First-principles data

With revTPSS, we obtain for CsCl-type ScPd a formation energy per atom of -0.9 eV per atom. When ScPd (Pm-3m) is measured, the formation enthalpy is -179 kJ/mol.

With B3LYP, we obtain for rock-salt SrSe in Fm-3m (on the r2SCAN+rVV10 structure) a calculated smallest direct gap of 4.19 eV. In experiments on it, the smallest direct gap is 4.47 eV (single crystal, optical spectra).